Compound & Symmetry & Case & Theory & Remark & Result & experimental value \\
\hline
HfMoN & P4/nmm & (100) surface & the study of adsorption in HSE06 (starting from r2SCAN's structures) & - & DFT-HSE06 adsorption energy of atomic oxygen -2.114 eV & - \\
Ca2RuZn3(10-11) & R-3m & - & RPBE & - & N adsorption energy (RPBE) 0.24 eV & - \\
Y3GaO6 & Ia-3 & - & r2SCAN & - & shear modulus of elasticity 55 GPa; modulus of elasticity 146 GPa & - \\
La15ScGa16O48 & R32 & - & HSE06 & - & ΔH_f -2.78 eV/atom & - \\
AlSiS & R-3m & - & r2SCAN+D4 & - & density 2.25 g/cm3; decomposition energy ΔE_d (compound minus competing phases) 23 meV atom⁻¹ & - \\
CoNi7Si8 & P-1 & aluminum interstitial & r2SCAN & with one Ni atom pushed out of its site, sensitive to the k-mesh, with the framework broken & interstitial aluminum binding energy -2.02 eV & - \\
Ba2SnS4 & P21/c & - & r2SCAN & - & compression modulus 35 GPa & - \\
AlTi2O4 & Fd-3m & - & r2SCAN+U & - & magnetization M 0.00 μB per atom & - \\
ordered Mg0.2Hg0.8Te & I-4m2 & - & r2SCAN+rVV10 & - & volume per atom 34.5 Å^3/atom & - \\
Ti2Pd9Bi & P4/mmm & neutral vacant palladium site, palladium-rich environment & r2SCAN & - & energy of formation 0.52 eV & - \\
ScTaN2 & P4/mmm & - & r2SCAN & - & shear modulus of elasticity 177 GPa; modulus of elasticity 441 GPa & - \\
shortite Na2Ca2(CO3)3 & - & - & HSE06 & - & calculated lowest direct bandgap 6.72 eV & optical gap 6.05 eV (powder, UV cutoff edge in diffuse reflectance) \\
Co3MnO8 & P63mc & - & HSE06 & - & magnetization M 0.00 μB per atom & - \\
CaZrGeO5 & P-1 & - & HSE06 & - & calculated lowest direct bandgap 5.71 eV; calculated E_g (with SOC) 5.70 eV & - \\
tetragonal MnV2O4 & I4_1/amd & - & r2SCAN & - & compression modulus 176 GPa & - \\
SbTe2F6 & P-1 & - & HSE06+D3 & - & calculated lowest direct bandgap 1.62 eV; density 4.84 g/cm3; decomposition energy ΔE_d (compound minus competing phases) 78 meV atom⁻¹ & - \\
AgPN2 & I-42d & (101) surface & r2SCAN+rVV10 & may be polar & γ_surf 1.83 J m-2 & - \\
Cs3Ag2F6 & C2/c & - & HSE06+D3 & - & calculated band gap E_g 2.56 eV & - \\
Sr15MgNb8O24N8 & Cm & - & r2SCAN & - & density 5.20 g/cm3; decomposition energy ΔE_d (compound minus competing phases) 36 meV atom⁻¹; atomization energy per atom 5.98 eV/atom & - \\
Zr4TaAl3 & I4/mcm & - & r2SCAN & - & maximum local magnetic moment 0.35 μ_B; magnetization 0.00 T; magnitude of the spin polarization at the Fermi level 0.00 %; energy change from FM to the most stable non-FM ordering -11 meV per magnetic atom & - \\
GaZr4Se8 & R-3m & - & r2SCAN+rVV10 & - & shear modulus of elasticity 27 GPa; modulus of elasticity 62 GPa & - \\
Sc6TeO12 & R-3 & - & r2SCAN & - & calculated band gap E_g 4.31 eV & - \\
Pd2BiSe(0001) & P-6m2 & - & r2SCAN+rVV10 & - & E_vac − E_F 5.49 eV & - \\
Tl2CdTe2 & P2_1/c & - & r2SCAN+rVV10 & - & compression modulus 22 GPa & - \\